Simulation summary

When MgZr<sub>4</sub>N<sub>5</sub> (#166) is calculated with r2SCAN meta-GGA, the shear modulus is 148 GPa and the Young's modulus is 364 GPa.
When CrSnAsO6 (P-31c) is calculated with r2SCAN+U, the shear modulus is 127 GPa and the Young's modulus is 320 GPa.
When monoclinic Nb<sub>6</sub>C<sub>5</sub>(10-1) is calculated with r2SCAN meta-GGA, the work function is 3.7 eV.
We ran Boltzmann equation in r2SCAN on wolframite InTaO4 (P2/c) and found that its share of the lattice thermal conductivity that is tunnelling between modes at 300 K by the Boltzmann equation in r2SCAN is 2.60 %, its ratio of the best direction's lattice thermal conductivity to the worst's at 300 K by the Boltzmann equation in r2SCAN is 1.68, its lattice thermal conductivity in r2SCAN at 300 K in the worst direction is 9.50 W/(m K), its mean width of the phonons, as a share of their frequency, at 300 K by the Boltzmann equation in r2SCAN is 1.42 % and its mean lattice thermal conductivity at 300 K by the Boltzmann equation in r2SCAN is 12.76 W/(m K).
We ran HSE06 hybrid DFT on PbSc2Se4 (Pnma) and found that its formation energy is -1.5 eV/atom.
When Y<sub>4</sub>SbTe<sub>3</sub> (#166) is calculated with r2SCAN meta-GGA, the formation energy is -1.5 eV/atom.
We ran GGA-PBEsol on Hf<sub>3</sub>Os (#121) and found that its logarithmic mean energy of the phonons that couple is 7.8 meV, its London penetration depth without defects is 155 nm, its coherence length without defects is 11 nm, its spread of the superconducting gap over the Fermi surface is 17 % and its product of λ and the phonons' mean square energy is 131 meV².
We ran r2SCAN meta-GGA on Hf7Rh3 (P63mc) and found that its magnetic moment is 0.0 μB/atom.
We ran r2SCAN meta-GGA on Mg<sub>3</sub>Se<sub>2</sub>S (#36) and found that its magnetic moment is 0.0 μB/atom.
We ran r2SCAN meta-GGA on Sc<sub>4</sub>Ir<sub>2</sub>In<sub>5</sub> (#55) and found that its density is 8.27 g/cm³, its energy above competing phases is 23 meV/atom, its cohesive energy is 4.51 eV/atom and its states at Fermi level is 0.49 per eV per atom.
When barium zinc pyrovanadate (#14) is calculated with r2SCAN+U, the bulk modulus is 52 GPa.
When orthorhombic ruthenium sesquisilicide is calculated with r2SCAN meta-GGA, the magnetic moment is 0.0 μB/atom.
When CuInAl<sub>4</sub>S<sub>8</sub>(110) (#216) is calculated with r2SCAN meta-GGA, the surface energy is 0.6 J/m2.
When KAgNb4P2S20 (P1) is calculated with HSEsol, the electronic permittivity is 5.18, the lowest optical vibration at Γ is 27 cm⁻¹ and the highest vibration at Γ, with the longitudinal shift is 641 cm⁻¹.
We ran r2SCAN meta-GGA on NaPbF<sub>3</sub> (#33) and found that its volume is 15 Å³/atom.
We ran r2SCAN meta-GGA on Pd<sub>8</sub>GaGe<sub>2</sub> (#12) and found that its magnetic moment is 0.0 μB/atom.
When GeSi<sub>2</sub>S<sub>6</sub> (#15) is calculated with r2SCAN's bands fitted to HSE06's (with spin-orbit coupling), the band gap of the bands used, in HSE06 with spin-orbit coupling is 2.80 eV.
We ran Boltzmann equation in r2SCAN+U on Ca<sub>2</sub>Co(SO<sub>3</sub>)<sub>3</sub> (#2) (remark: without scattering by spins) and found that its ratio of the lattice thermal conductivity in r2SCAN+U at 300 K in the best direction to that in the worst is 1.41, its lattice thermal conductivity in r2SCAN+U at 300 K in the worst direction is 1.55 W/(m K) and its mean lattice thermal conductivity at 300 K by the Boltzmann equation in r2SCAN+U is 1.94 W/(m K).
When BaCo2N2 (I4/mcm) is calculated with r2SCAN+rVV10, the formation energy is -0.4 eV/atom.
When Nb<sub>2</sub>Mn<sub>3</sub>Si (#194) is calculated with r2SCAN meta-GGA, the volume is 14 Å³/atom.
We ran r2SCAN meta-GGA on TiW<sub>2</sub>O<sub>8</sub> (#15) and found that its volume is 12 Å³/atom.
We ran r2SCAN+rVV10 on Ta<sub>8</sub>Ir(11-20) (#148) and found that its surface energy is 3.3 J/m2.
When B2 VFe is calculated with r2SCAN meta-GGA, the volume is 13 Å³/atom. Measurements on it find a volume of 12.32 Å³/atom (diffraction).
We ran r2SCAN meta-GGA on BiMg2VO6 (Pnma) (remark: without LO-TO splitting) and found that its highest zone-center phonon is 977 cm-1.